Simulation summary

* CaMg5Se6 (C2/m), +0.8% biaxial strain in the (100) plane: PET-MAD-S 1.6 (machine-learned potential) E_strained − E_unstrained 1.064 meV per atom, mean in-plane stress σ∥ (positive = tensile) 1.001 GPa
* H₄GeNBr₃ (R3): LDA (remark: doubtful: it relaxed to a cell whose proportions differ from the given one's by over 8%) E_f -0.81 eV per atom
* SrO (P6₃/mmc), -2% biaxial strain in the (11-20) plane: PET-OMat-S+D3(BJ) (machine-learned potential) E_strained − E_unstrained 8.262 meV per atom, mean in-plane stress σ∥ (positive = tensile) -3.864 GPa
* Ce₂CuRh₅B₂ (I4/mmm): r²SCAN electronic DOS in a window of about ±0.2 eV centered on the Fermi energy 1.772 states/eV per atom, spin polarization P close to the Fermi level 66.22 %, maximum local spin moment 0.307 Bohr magnetons
* Sc₄Hf₂TlIn (P4/mmm), +1.5% biaxial strain in the (001) plane: r²SCAN strain along the (001) plane normal -2.180 %
* B-Ta2O5 (C2/c): evGW0@r2SCAN computed minimum direct energy gap 5.194 eV [lab value: Ta2O5 (Amm2): band gap 4.0 eV (powder, diffuse reflectance)]
* antiperovskite Ca3SnO (Pm-3m): HSE12s cell volume per atom 22.5 Å³/atom [lab value: volume 22.59 Å³/atom (diffraction)]
* Rb₂Sn₃Te₅ (C2/m): HISS computed band-gap energy 0.52 eV
* Fe₅Co₃PtNi (P4mm), -1.5% uniaxial strain along [110]: MACE-MPA-0 (machine-learned potential) (remark: doubtful: it relaxed to a cell whose proportions differ from the given one's by over 8%) E_strained − E_unstrained 0.864 meV per atom, uniaxial stress (tension positive) -1.457 GPa
* NaAg₃HfS₄ (Imm2): LDA (remark: doubtful: it includes the strain energy of another functional's geometry) E − E(P4̄3m ordering) 67.40 meV per atom
* YMnOTe₂ (C2/m): GGA-PBEsol cell volume per atom 20.8 Å³/atom
* Zr₂CoSi₃ (P6₃/mmc): LDA electronic DOS in a window of about ±0.4 eV centered on the Fermi energy 0.513 states/eV per atom
* NaClF₆ (R3̄m): SCAN (remark: doubtful: it includes the strain energy of another functional's geometry) E_f -1.17 eV per atom
* SrGa₂ (P6/mmm), +3% uniaxial strain along [1-100]: r²SCAN cell volume per atom 26.2 Å³/atom
* Pd3TaTeSe7 (Pm): HSE06+D3(BJ) computed band-gap energy 0.00 eV
* Ba₂Pd₂SeS₃ (Ima2): MACE-MPA-0+D3(BJ) (machine-learned potential) cell volume per atom 25.4 Å³/atom